Simulation summary

[HSE] AgSn (Amm2): computed bandgap = 0.00 eV
[GGA-PBEsol] ZnCdMgTe₂Se (C2) (remark: doubtful): ε(0) = 10.3
[HSE] Ru₅Ti (P-62m): volume = 13.6 Å³/atom
[PET-MAD-S 1.6 (machine-learned potential)] Ge4Sn2S4TeSe (Cm) (remark: doubtful: it relaxed to a cell whose proportions differ from the given one's by over 8%): volume = 24.6 Å³/atom
[LDA] SnPbCdS₃ (Pmn2₁) (remark: doubtful: it includes the strain energy of another functional's geometry): E_mix (ref. Pb₂SnS₃ and Cd₂SnS₃, both Pmmn) = 7.099 meV/atom
[GGA-PBEsol] BaMnGe (P4/nmm), -2% biaxial strain in the (100) plane (remark: doubtful: this method may have relaxed the cell to another structure than the given one): volume = 26.3 Å³/atom; vs measured: unstrained BaMnGe (P4/nmm): volume 26.93 Å³/atom (diffraction)
[PET-MAD-S 1.6 (machine-learned potential)] K₃F₂Cl (P-3m1): Voigt–Reuss–Hill shear modulus = 13.76 GPa, isotropic Young's modulus in the Voigt–Reuss–Hill (VRH) scheme = 35.40 GPa, second-order elastic constant C11 = 44.53 GPa, second-order elastic constant C12 = 16.57 GPa, second-order elastic constant C13 = 22.31 GPa, second-order elastic constant C33 = 37.31 GPa
[MACE-MPA-0 (machine-learned potential)] Sn3Pb2Si3 (Amm2): ΘD (elastic) = 134.8 K
[HSE] VCrIr3Mn3 (P-6m2) (remark: doubtful: a missing or small moment may come from starting with too little spin, or none): min. optical phonon freq. at Γ (imag. as negative) = -286.1 cm-1
[HISS] VTaB₄ (Immm): N(E) within ~0.2 eV of EF = 0.246 states/eV per atom
[GGA-PBEsol] B₃N₂P (I-4m2), under biaxial strain of -0.75% in the (110) plane: volume = 7.5 Å³/atom
[PET-MAD-S 1.6 (machine-learned potential)] Cu₂BeSiS₄ (I-42m), (100) biaxial strain, ε∥ = +3%, ε⊥ = 0: E(ε) − E(0) = 17.28 meV/atom, mean in-plane stress (negative in compression) = 5.219 GPa
[PET-MAD-S 1.6 (machine-learned potential)] AlMo₂ (Fmmm): min. optical phonon freq. at Γ (imag. as negative) = 91.37 cm-1
[HSE06+D3] AuPS₂ (Cm), +2.4% strain along the [001] axis, no transverse cell relaxation: average nearest-neighbour interatomic distance = 2.083 Å, minimum distance from S to its nearest neighbors = 1.924 Å, longest center-to-vertex distance in the S coordination polyhedron = 2.105 Å
[PET-OMat-S (machine-learned potential)] AlGaB₂N₄ (Pm), under biaxial strain of -3% in the (010) plane: volume = 8.0 Å³/atom
[r²SCAN] LuLa₃S₄F₄ (Imm2): average distance from Lu to its 3 nearest neighbors = 2.276 Å
[rVV10] CaMgSbI (R-3m): hole effective mass mh* harmonically averaged over directions = 0.406 m_e, Voigt–Reuss–Hill shear modulus = 13.76 GPa, isotropic Young's modulus in the Voigt–Reuss–Hill (VRH) scheme = 34.93 GPa, second-order elastic constant C11 = 55.15 GPa, second-order elastic constant C12 = 20.20 GPa
[GGA-PBEsol] ZrSrSe₂ (P6₃/mmc): N(E) within ~0.2 eV of EF = 0.386 states/eV per atom
[SevenNet-0 (machine-learned potential)] GaNaSSe (I2₁2₁2₁) (remark: without LO-TO splitting): maximum zone-center phonon frequency (no LO-TO splitting) = 316 cm-1
[r2SCAN+D3(BJ)] Hg2Br3I (Cm), at 1 GPa (remark: without LO-TO splitting): maximum zone-center phonon frequency (no LO-TO splitting) = 229 cm-1
[SevenNet-0 (machine-learned potential)] NbAgO₃ (P4mm): volume = 13.2 Å³/atom; vs measured: NbAgO3 (Pbcm): volume 12.15 Å³/atom (292 K, diffraction)
[PET-OMAD-S (machine-learned potential)] ordered Hf₀.₅Ti₀.₅C (P4/mmm): second-order elastic constant C44 = 131.4 GPa, Poisson's ratio νH in the Hill approximation = 0.235, longitudinal wave speed cL in a polycrystal = 7.041 km/s, polycrystalline shear wave velocity = 4.144 km/s, ΘD (elastic) = 611.6 K
[r²SCAN] Al₄GaAs₃Sb₂ (R3m): ΔEf = -0.43 eV/atom
[r²SCAN] V2NiPt2Pd (Pmm2): ΔEf = -0.45 eV/atom
[LAK] MgBe2Zn2Se5 (R3m): computed min. direct gap = 3.083 eV
[r2SCAN+SOC] In₃ZnBa₂ (Cm): N(E) within ~0.2 eV of EF = 0.455 states/eV per atom
[r²SCAN] K₆OSI₂ (Fm-3m): CBM effective mass = 0.36 m_e
[WC] V₂CuO₆ (P-1), uniaxial strain ε = +0.5% along [001]: net magnetization = 0.11 Bohr magnetons per atom
[r²SCAN] Ti2Ge (P4/nmm): volume = 16.2 Å³/atom
[PET-OMat-S+D3(BJ) (machine-learned potential)] CaO, under biaxial strain of +2% in the (110) plane: volume = 14.2 Å³/atom; vs measured: unstrained CaO (Fm-3m): volume 13.91 Å³/atom (diffraction)
[PET-OMat-S (machine-learned potential)] Ga₃In₂As₃Sb₂ (R3m): min. optical phonon freq. at Γ (imag. as negative) = 29.22 cm-1
[MACE-MPA-0 (machine-learned potential)] Al₄NiLaGe₂ (R-3m), under biaxial strain of -2% in the (0001) plane: min. optical phonon freq. at Γ (imag. as negative) = 75.95 cm-1